DFT results

[CHGNet 0.3.0 (machine-learned potential)] rock-salt magnesium sulphide (No. 225): volume per atom = 18 Å^3/atom; vs experiment: volume = 17.61 Å³/atom (diffraction)
[PW91] InGa2N3 (P3m1): volume per atom = 13 Å^3/atom
[MACE-MPA-0 (machine-learned potential)] TiTa2C3 (No. 164): volume per atom = 11 Å^3/atom
[LAK] V4CN3 (Cmmm): volume per atom = 9 Å^3/atom
[SevenNet-0 (machine-learned potential)] ZnV2O6 (zinc metavanadate) (No. 12), +2.4% biaxial strain in the (100) plane: volume per atom = 14 Å^3/atom; vs experiment: unstrained ZnV2O6 (C2): volume = 11.07 Å³/atom (diffraction)
[RPBE] cubic Rb3Bi (Fm-3m), -0.8% uniaxial strain along [110]: volume per atom = 51 Å^3/atom
[SevenNet-l3i5 (machine-learned potential)] ordered Ge0.5Si2.5N4 (No. 82), +1.5% biaxial strain in the (001) plane: volume per atom = 10 Å^3/atom
[DFT (PBEsol)] AuCu3-type ScIn3 (No. 221): volume per atom = 22 Å^3/atom; vs experiment: volume = 22.18 Å³/atom (diffraction)
[SevenNet-0 (machine-learned potential)] Cd2HgS3 (Imm2): volume per atom = 27 Å^3/atom
[DFT (PBE)] B1 indium(III) nitride, at 3 GPa: volume per atom = 13 Å^3/atom; vs experiment: InN (P63mc) at ambient pressure: volume = 15.39 Å³/atom (diffraction)
[r²SCAN+rVV10] ordered Ta0.5Nb0.5C (No. 187), at 3 GPa: volume per atom = 11 Å^3/atom
[DFT (PBE)] Cu3CSe (No. 38), -0.8% uniaxial strain along [010]: volume per atom = 13 Å^3/atom
[PET-MAD-S 1.6 (machine-learned potential)] Hf3N2O3 (Cmcm), -2.25% uniaxial strain along [100]: volume per atom = 14 Å^3/atom
[DFT (PBEsol)] HfV3O8 (No. 6): volume per atom = 16 Å^3/atom
[DFT (PBE)] L12 MnZn3, spins alternating (001) planes: volume per atom = 14 Å^3/atom; vs experiment: MnZn3 (Pm-3m): volume = 14.38 Å³/atom (diffraction)
[MACE-MPA-0 (machine-learned potential)] Mn3Co3Ga2 (No. 166), -1.2% biaxial strain in the (0001) plane: volume per atom = 12 Å^3/atom
[DFT (r2SCAN)] PtHg2 (No. 123), +3% uniaxial strain along [110]: volume per atom = 23 Å^3/atom; vs experiment: unstrained PtHg2 (P4/mmm): volume = 21.33 Å³/atom (diffraction)
[MACE-MPA-0 (machine-learned potential)] 4H-germanium carbide, +1% biaxial strain in the (0001) plane: volume per atom = 13 Å^3/atom
[DFT (PBEsol)] Ru2Co2NiSi10 (R3m), +2% biaxial strain in the (0001) plane: volume per atom = 14 Å^3/atom
[DFT (PBEsol)] ordered TiSi0.5Ge0.5 (No. 47), +0.8% uniaxial strain along [100]: volume per atom = 15 Å^3/atom
[DFT (PBEsol)] Nb (Im-3m), at 4 GPa: volume per atom = 17 Å^3/atom; vs experiment: Nb (Im-3m) at ambient pressure: volume = 18.07 Å³/atom (diffraction)
[GFN1-xTB (tight binding)] 2H-WSe2 (P63/mmc), at 1.5 GPa: volume per atom = 18 Å^3/atom; vs experiment: WSe2 (P63/mmc) at ambient pressure: volume = 20.26 Å³/atom (diffraction)
[DFT (PBE)] MoN (molybdenum mononitride) (No. 194): volume per atom = 10 Å^3/atom; vs experiment: MoN (P63mc): volume = 10.01 Å³/atom (diffraction)
[PET-MAD-S 1.6 (machine-learned potential)] cubic strontium stannate: volume per atom = 13 Å^3/atom; vs experiment: SrSnO3 (Pnma): volume = 13.13 Å³/atom (diffraction)